First-principles data

When hexagonal ordered In₀.₅Al₀.₅P (space group P6̄m2) is calculated with GGA-PBEsol, the atomic volume is 22.1 Å3/atom.
When orthorhombic PdNi₂ (space group Immm) (under uniaxial strain of +0.75% in the [001] direction) is calculated with MEAM (force field), the atomic volume is 12.4 Å3/atom.
When rhombohedral YIn₂GaO₆ (space group R3) is calculated with MACE-MPA-0 (machine-learned potential), the atomic volume is 12.7 Å3/atom.
When rhombohedral scandium aluminate (space group R32) (-0.75% (112̄0) biaxial strain) is calculated with MACE-MPA-0+D3(BJ) (machine-learned potential), the atomic volume is 10.0 Å3/atom. In the lab, unstrained ScAlO3 (Pnma) shows a volume of 9.30 Å³/atom (diffraction).